First-principles data

formula; space group; system; functional; result; measured
HfZrSi2O8; I-4; +2.4% biaxial strain in the (001) plane; optPBE-vdW; theoretical minimum direct band gap 4.173 eV; -
KIn2ClBr2; I4/mmm; -; HSE06; "theoretical minimum direct band gap 2.385 eV; harmonic mean of the directional hole effective masses 0.394 m0; modulus of rigidity (Hill average) 6.29 GPa; Hill Young's modulus E_H 16.71 GPa; elastic stiffness constant C11 25.39 GPa; elastic stiffness constant C12 17.21 GPa"; -
orthorhombic GeSSe; I2_12_12_1, orthorhombic; -; rSCAN; theoretical minimum direct band gap 2.276 eV; -
SrSnHgO2I2; Cm; -; HSE12s; theoretical minimum direct band gap 3.055 eV; -
monoclinic Sn7GeAs8Se8; P2, monoclinic; P = 4 GPa; DD-r2SCANH; theoretical minimum direct band gap 1.772 eV; -
rhombohedral Sc3Al2N5; R-3m, rhombohedral; -; SCAN; theoretical minimum direct band gap 1.954 eV; -
half-Heusler NbFeSb; -; -3% (001) biaxial strain; HSE06; theoretical minimum direct band gap 2.039 eV; -
c-Zr3N4; I-43d, cubic; -; evGW0@r2SCAN; theoretical minimum direct band gap 1.088 eV; "band gap 1.6 eV (cubic Th3P4 type, direct; spectroscopy combined with theory, soft X-ray spectroscopy)"
rhombohedral TaNSe; R-3m, rhombohedral; -; PBEsol0; theoretical minimum direct band gap 1.400 eV; -
tetragonal CsKOsO4; I-4, tetragonal; -; HSE06; "theoretical minimum direct band gap 2.786 eV; modulus of rigidity (Hill average) 4.21 GPa; Hill Young's modulus E_H 11.55 GPa; elastic stiffness constant C11 26.70 GPa; elastic stiffness constant C12 10.31 GPa; elastic stiffness constant C13 10.41 GPa"; -
trigonal MgZnS2; P3m1, trigonal; -; vdW-DF-cx; theoretical minimum direct band gap 2.517 eV; -
tetragonal RbAgCdTe2; I-4m2, tetragonal; -; DD-r2SCANH; theoretical minimum direct band gap 2.046 eV; -
TiSiO4; I-4; +3% biaxial strain in the (001) plane, other dimensions held; HSE12s; theoretical minimum direct band gap 6.033 eV; -
Hg3Zn4Se7; R3; -; HSE06; theoretical minimum direct band gap 1.131 eV; -
cubic HfO2; Fm-3m; -; GAM; theoretical minimum direct band gap 3.848 eV; HfO2 (phase not stated): smallest direct gap 5.9 eV
rhombohedral Pb2ScNbO6; R-3, rhombohedral; -; HSE06; theoretical minimum direct band gap 3.865 eV; Pb2ScNbO6 (alloy, Pm-3m): band gap 3.2 eV (optical absorption edge)